r²SCAN run on MnP-type iridium monosilicide (space group Pnma, #62) finished: mass per unit volume = 12.94 g/cm³, ⟨d_NN⟩ = 2.403 Å, unit-cell edge length a = 5.536 Å, lattice parameter b = 3.268 Å, c-axis length = 6.252 Å, avg. distance from Ir to its 10 NNs = 2.655 Å [observed: density = 13.1 g/cm³, a = 5.546 Å (powder, on the paper's own axes)]
PBEsol run on Cu2NiSr (space group R3m, #160) finished: density of states within about 0.4 eV of the Fermi energy = 0.525 states/eV per atom
PET-OMat-S (machine-learned potential) run on Ru2Al3 (space group I4/mmm) finished: average volume per atom = 13.8 Å3/atom
PBEsol run on Co4Ni4N (space group I4/mmm), 1 + 1 superlattice finished: magnetic moment = 0.82 μB per atom